{"compound": "orthorhombic CsLi2FeF6", "space_group": "Immm", "method": "r²SCAN", "calculated band gap [eV]": 3.00}
{"compound": "RbLi(NO3)2", "space_group": "P1", "method": "HSE", "calculated band gap [eV]": 5.11}
{"compound": "tetragonal KLaTi2O6", "space_group": "I-42m", "method": "HSE", "calculated band gap [eV]": 3.44}
{"compound": "cubic Lu2CdTe4", "space_group": "Fd-3m", "system": "start: r²SCAN", "method": "GW (G0W0 from r²SCAN)", "calculated band gap [eV]": 1.11}
{"compound": "orthorhombic HgCl", "space_group": "Fdd2", "method": "HSE", "calculated band gap [eV]": 3.56, "experimental value": "HgCl (I4/mmm): band gap 3.5 eV"}
{"compound": "monoclinic CaO2", "space_group": "C2/c", "method": "an optimally tuned hybrid", "calculated band gap [eV]": 7.26}
{"compound": "orthorhombic NaClO4·H2O", "space_group": "Pna21", "method": "an optimally tuned hybrid", "calculated band gap [eV]": 11.00}
{"compound": "Li2AgAlP2", "space_group": "P-4m2", "method": "HSE", "calculated band gap [eV]": 1.64}
{"compound": "double perovskite Ba2LuBiO6", "method": "r²SCAN+rVV10", "calculated band gap [eV]": 2.36}
{"compound": "Ni2In-type SrH2", "method": "HSE", "calculated band gap [eV]": 2.17}
{"compound": "Hf3Ta2V2O13", "space_group": "C2/m", "method": "GGA-PBE", "calculated band gap [eV]": 0.00}
{"compound": "RbBeP", "space_group": "Cmcm", "method": "HSE", "calculated band gap [eV]": 1.49}
{"compound": "monoclinic NiRuSb6", "space_group": "C2/m", "method": "HSE", "calculated band gap [eV]": 0.00}
{"compound": "monoclinic LiGaSi2O6", "space_group": "C2/c", "method": "DD-r²SCANH with spin-orbit coupling", "calculated band gap [eV]": 8.64}
{"compound": "orthorhombic RbNaNiAs2", "space_group": "Cmcm", "method": "HSE", "calculated band gap [eV]": 1.43}
{"compound": "rhombohedral Eu3Au2", "space_group": "R-3", "method": "r²SCAN", "calculated band gap [eV]": 0.00}
{"compound": "Cu2SiS3", "space_group": "Imm2", "method": "HSE", "calculated band gap [eV]": 1.15, "experimental value": "Cu2SiS3 (Cc): band gap 2.56 eV (powder)"}
{"compound": "Ga4SeS5", "space_group": "P1", "method": "HSE", "calculated band gap [eV]": 2.55}
{"compound": "orthorhombic Sr4Co2Fe2O11", "space_group": "Immm", "method": "r²SCAN", "calculated band gap [eV]": 0.00}
{"compound": "tetragonal BiI3", "space_group": "P42212", "method": "GGA-PBE", "calculated band gap [eV]": 0.73, "experimental value": "BiI3 (R-3): band gap 1.73 eV"}
{"compound": "monoclinic Zr2Te3Cl4", "space_group": "Cm", "method": "HSE", "calculated band gap [eV]": 1.92}
{"compound": "tetragonal CsKTe", "space_group": "P4/nmm", "method": "GGA-PBE", "calculated band gap [eV]": 1.94}
{"compound": "monoclinic Ge2P2S6", "space_group": "P21/c", "method": "HSE", "calculated band gap [eV]": 2.66}
{"compound": "hexagonal Sr2ZrGeO6", "space_group": "P63/mmc", "method": "r²SCAN", "calculated band gap [eV]": 4.43}
{"compound": "BaPaUO6", "space_group": "P4/nmm", "method": "r²SCAN", "calculated band gap [eV]": 1.70}
{"compound": "tetragonal RbHgCl3", "space_group": "P4/mmm", "method": "DD-r²SCANH with spin-orbit coupling", "calculated band gap [eV]": 3.87}
{"compound": "orthorhombic CuHgSeI", "space_group": "Pna21", "method": "HSE", "calculated band gap [eV]": 1.58}
{"compound": "orthorhombic W3FeB4", "space_group": "Pmm2", "method": "r²SCAN", "calculated band gap [eV]": 0.00}
{"compound": "monoclinic LuTaO4", "space_group": "P21", "method": "GW (G0W0 from r²SCAN)", "calculated band gap [eV]": 5.53}
{"compound": "Ge4S3Cl2", "space_group": "P-3m1", "method": "rev-vdW-DF2", "calculated band gap [eV]": 0.59}
{"compound": "tetragonal Tl4SnTe3", "space_group": "I4/mcm", "system": "start: r²SCAN", "method": "GW (G0W0 from r²SCAN)", "calculated band gap [eV]": 0.42}
{"compound": "SrCu2SiSe4", "space_group": "Ama2", "method": "HSE", "calculated band gap [eV]": 2.49}